crystal & space group & case & functional & remark & average volume per atom [A^3/atom] & measured \\
\hline
BTe & Fmm2 & - & vdW-DF3-opt1 & - & 21.1 & - \\
thortveitite-type Y₂Si₂O₇ & - & - & r²SCAN & - & 13.0 & volume 12.91 Å³/atom (100 K, diffraction) \\
Al₇As₃Sb₄ & R3m & - & r²SCAN & - & 26.6 & - \\
SrCaAu2P2 & P-3m1 & - & PBEsol & - & 21.3 & - \\
InGaN2 & I-42d & - & GFN1-xTB (tight binding) & - & 14.8 & - \\
ordered Ta₀.₅Nb₃.₅Al₀.₅Ga₀.₅Ge & P1 & - & PBEsol & - & 16.7 & - \\
LaTi₂AlC & P4/mmm & - & SCAN+rVV10 & - & 18.8 & - \\
PbSn₃Se₄ & Cmmm & - & PET-OMat-S (machine-learned potential) & - & 28.4 & - \\
InGa2AlP4 & P-4m2 & +0.5% biaxial strain in the (001) plane & PBEsol & - & 21.5 & - \\
Mn₃ZnS₂Te₂ & Pm & - & MACE-MPA-0 (machine-learned potential) & doubtful & 26.5 & - \\
In6AlP7 & R3m & - & PET-OMat-S (machine-learned potential) & - & 25.6 & - \\
ordered In₀.₅Al₀.₅P₀.₅As₀.₅ & Pmm2 & +3% biaxial strain in the (001) plane & PBEsol & - & 24.6 & - \\
L21 MnCo₂Si & - & +4.5% biaxial strain in the (110) plane & PBEsol & - & 11.4 & unstrained MnCo2Si (Fm-3m): volume 11.09 Å³/atom (diffraction) \\
Pb₃Zn₂SeSTe₃ & Cm & - & rev-vdW-DF2 & - & 32.3 & - \\
ordered Hf₀.₅Zr₀.₅Mo & P4/mmm & - & OFR2 & - & 18.0 & - \\
CdSnO₃ & R3c & - & HSE06 & - & 12.3 & - \\
Sc₂ZnAl & P4/mmm & +3% biaxial strain in the (110) plane & SG4 & - & 19.4 & - \\
Mo₂Ru₃Cu₂Rh & Amm2 & - & PBEsol & - & 13.4 & - \\
BeCdSe₂ & P4̄m2 & -0.5% biaxial strain in the (001) plane & WC & - & 21.9 & - \\
CuNiP & P4/nmm & - & PET-OMat-S (machine-learned potential) & - & 12.2 & - \\
Pt4AgTi5 & Pmmm & - & HISS & - & 15.4 & - \\
V2W2O11 & R-3m & - & r²SCAN+D3(BJ) & - & 13.8 & - \\
ordered Sn₀.₅Si₀.₅SSe & C2 & - & HSE06 & - & 28.0 & - \\
Li₂ZnBrCl₃ & Cm & - & PBEsol & - & 23.5 & - \\